Computed values

Crystal, Symmetry, Case, Theory, Remark, Result, measured
Ga6InP4As3, R3m, -, DFT-PBEsol, -, directionally averaged hole effective mass (harmonic mean) 0.163 m_0, -
Ir12Co2Ru, I4/m, -, MS0, -, theoretical Eg 0.0 eV, -
Ta2Pt2Se5Te3, P3m1, -, r2SCAN+rVV10, -, bulk modulus B 38 GPa, -
Co2AuSn, P4/mmm, -1% biaxial strain in the (100) plane, PET-OMat-S (machine-learned potential), -, ΔE vs. the undeformed cell 2.228 meV/atom; average of the two in-plane principal stresses (tension taken as positive) -2.513 GPa, -
POFCl2, P21/c, -, MN12-SX, -, theoretical Eg 7.1 eV, -
TlSrO6I, P312, -, DFT-HSE06, -, unit-cell edge length a 5.507 Å; lattice constant c 5.238 Å; crystal density 6.216 g/cc, -
Ni3Pt4Pd2Fe3, P2/m, -, DFT-PBEsol, -, avg. NN distance at the Pd site (12 neighbors) 2.647 Å, -
U2PN2, P-3m1, -, OFR2, -, net magnetic moment μ 0.6 μ_B/atom, -
HfLi2K2S4, C2/m, -, DFT-r2SCAN, doubtful, average electron effective mass 0.55 m_0, -
RbB3S5, P1, -, BLYP+D3(BJ), doubtful, directionally averaged hole effective mass (harmonic mean) 2.714 m_0, -
Ga2Si2Se7, C2/m, -, DFT-PBEsol, -, cell volume per atom 25 Å³ per atom, -
Cu3Ge, Pm-3m, -, MACE-MPA-0 (machine-learned potential), -, cell volume per atom 13 Å³ per atom, -
NbTlBa2O6, Fm-3m, -, DFT-r2SCAN, -, cell volume per atom 15 Å³ per atom, -
Hg3BeTe4, P-4m2, -, AM05, doubtful: it includes the strain energy of another functional's geometry, formation enthalpy -0.2 eV/atom, -
RuTa5, C2/m, -, BEEF-vdW, -, D(E) averaged from about 0.2 eV below to about 0.2 eV above EF 0.710 states/eV per atom, -
Ti3C, Pnma, -, HISS, -, cell volume per atom 13 Å³ per atom, -
1T-PtS2, P-3m1, +2% biaxial strain in the (10-10) plane, DSH, -, theoretical Eg 1.2 eV, "unstrained PtS2 (P-3m1): band gap = 0.7 eV (powder, quoted from Hulliger)"
Cu5Nb3Ti2, P4/mmm, -, DFT-r2SCAN, -, bulk modulus B 159 GPa, -
Se3S2, Cc, -, r2SCAN+D3(BJ), -, directionally averaged hole effective mass (harmonic mean) 1.429 m_0, -
Zn4MgS4Se, Imm2, -, DFT-PBEsol, -, bulk modulus B 71 GPa, -
Sc2Se3, R-3, -, B3LYP, -, theoretical minimum vertical band gap 2.427 eV, Sc2Se3 (Fddd): band gap = 2.13 eV
Co5Ga4Al, P4/mmm, +0.75% uniaxial strain along [110], MS-B86bl, "doubtful: the average over energy may be far from the value at the Fermi level itself, and can even change the other way", D(E) averaged from about 0.2 eV below to about 0.2 eV above EF 0.569 states/eV per atom, -
Ta2BaS6, C2/m, +1% (100) biaxial strain, DFT-r2SCAN, -, average electron effective mass 0.85 m_0, -
Mn3NbHfGe4, Fmm2, -, MACE-MPA-0 (machine-learned potential), -, bulk modulus B 125 GPa, -